Simulation summary

r2SCAN meta-GGA run on Ni₆Ir₂GeSi₇ in #6, -1% equibiaxial strain in (001) finished: volume = 12.6 Å3/atom
SevenNet-l3i5+D3(BJ) (machine-learned potential) run on InGaS2 in R3m finished: volume = 24.0 Å3/atom
revTPSS run on Ta3NbP4 in Pmmm (remark: doubtful: it includes the strain energy of another functional's geometry) finished: formation energy = -0.48 eV per atom
PBE+D3(BJ) run on Al₄Se₃S in #156 finished: softest optical mode frequency at q = 0 (negative if unstable) = 22.60 cm⁻¹, ε_∞ (isotropic average) = 6.613
GGA-PBEsol run on cubic TiSrO₃ in #221, at 2 gigapascals finished: volume = 11.7 Å3/atom; vs experiment: TiSrO3 (Pm-3m) at ambient pressure: volume 11.85 Å³/atom (diffraction)
GGA-PBEsol run on AlGaAs₂ in #160 (remark: without LO-TO splitting) finished: highest-frequency Γ mode without LO–TO splitting = 370 cm⁻¹
rev-vdW-DF2 run on W₂SSe₃ in #156 finished: formation energy = -0.66 eV per atom
PBE+D3(BJ) run on PbZnSSe in P3m1, +1.5% uniaxial strain along [1-100] (remark: doubtful: the gap is so narrow that the bands may be inverted) finished: hole effective mass m_h* harmonically averaged over directions = 0.300 m_0
GGA-PBEsol run on ω-Ta finished: softest optical mode frequency at q = 0 (negative if unstable) = -113.8 cm⁻¹
GGA-PBEsol run on Al₃ScO₆ in #164, -3% equibiaxial strain in (0001) finished: lattice parameter a = 3.022 angstrom, unit cell dimension c = 11.82 angstrom, density = 3.939 g/cm^3, average nearest-neighbour interatomic distance = 1.876 angstrom, distance from aluminum to the closest atom in its first coordination shell = 1.745 angstrom, longest Al bond length in the first coordination shell = 1.982 angstrom
r2SCAN meta-GGA run on FeRuBi₂O₆ in #146 (remark: doubtful: it includes the strain energy of another functional's geometry) finished: formation energy = -1.27 eV per atom
GGA-PBE run on Al₂Y in #227, +1% equibiaxial strain in (001) finished: density = 3.826 g/cm^3, average nearest-neighbour interatomic distance = 2.948 angstrom, distance from aluminum to the closest atom in its first coordination shell = 2.792 angstrom, longest Al bond length in the first coordination shell = 2.812 angstrom, out-of-plane strain normal to (001) = -0.380 %; vs experiment: unstrained Al2Y (Fd-3m): density 3.933 g/cm³ (X-ray density)
GGA-PBE run on AlSb in #216 (remark: doubtful) finished: static relative permittivity = 13.3; vs experiment: static permittivity 11 (300 K)
r2SCAN meta-GGA run on MnZnKF₆ in #74 finished: net magnetization = 0.00 Bohr magnetons per atom
DFT-LDA run on Mn4Al11 in P-1, +3.6% biaxial strain in the (100) plane (remark: doubtful) finished: net magnetization = 0.19 Bohr magnetons per atom
PET-OMAD-S (machine-learned potential) run on GaIn₄Sb₅ in #119 finished: volume = 33.4 Å3/atom